[DFT-PBEsol] Ba2BiH (space group P4/nmm, no. 129): E_form = -0.88 eV atom⁻¹
[DFT-HSE06] BaLi4Sb2 (space group R-3m, no. 166): computed minimum direct band gap = 1.675 eV, directional harmonic mean hole mass ⟨1/mh*⟩⁻¹ = 0.330 m0
[MACE-MPA-0 (machine-learned potential)] Nb8Fe (space group I4/mmm, no. 139): frequency of the lowest Γ-point optical mode (negative values denote imaginary frequencies) = 101.9 cm^-1
[M08-SO] Sr4AgAuO6 (space group Cmcm, no. 63), at p = 20 GPa: computed VBM–CBM gap = 5.45 eV
[DFT-HSE06] cubic NbC: DOS within ~0.2 eV of EF = 0.294 states/eV per atom, average electron speed at the Fermi level = 10.03 10⁵ m/s, isotropic shear modulus μ (Hill approximation) = 230.1 GPa, E_Hill = 560.7 GPa, elastic modulus C11 = 722.7 GPa, elastic modulus C12 = 136.8 GPa; vs experimental value: shear modulus 188 GPa (B1, 300 K), Young's modulus 580 GPa, C11 620 GPa (rock salt, single crystal), C12 200 GPa (rock salt, single crystal)
[HSE06+D3] face-centered cubic Ar, at p = 1.5 GPa: computed minimum direct band gap = 10.52 eV, directional harmonic mean hole mass ⟨1/mh*⟩⁻¹ = 2.110 m0; vs experimental value: Ar (Fm-3m) at ambient pressure: band gap 14.16 eV (limit of the j=3/2 exciton series)
[PET-OMat-S (machine-learned potential)] YNiIn (space group C2/m, no. 12): bulk modulus B0 = 75 GPa
[DFT-PBEsol] MnCo2Ge (space group Fm-3m, no. 225): DOS within ~0.2 eV of EF = 0.316 states/eV per atom, average electron speed at the Fermi level = 5.079 10⁵ m/s, spin polarization near the Fermi level = 96.99 %, largest on-site spin moment = 2.993 μ_B; vs experimental value: ordered moment 3.61 μB (for Mn, spin moment, neutron scattering)
[HISS] HfIrPd (space group Cmcm, no. 63): volume per atom = 16.7 Å3/atom
[PBEsol+DMFT] Ti2ZrC (space group P63/mmc, no. 194): largest screened d-shell local moment in the paramagnetic phase = 0.092 μ_B, maximum instantaneous local moment of a d shell = 1.554 μ_B, quasiparticle mass renormalization = 1.083
[DFT-PBEsol] SnB2VO6 (space group R-3), -2.4% uniaxial strain along [0001]: DOS within ~0.2 eV of EF = 0.496 states/eV per atom, spin polarization near the Fermi level = 100 %, largest on-site spin moment = 0.849 μ_B, strain-induced change in total energy = 1.577 meV atom⁻¹, stress along the uniaxial loading direction (positive for tension) = -1.966 GPa
[DFT-HSE06] Sc2InSe (space group R3m, no. 160) (remark: doubtful: it includes the strain energy of another functional's geometry): E_form = -1.07 eV atom⁻¹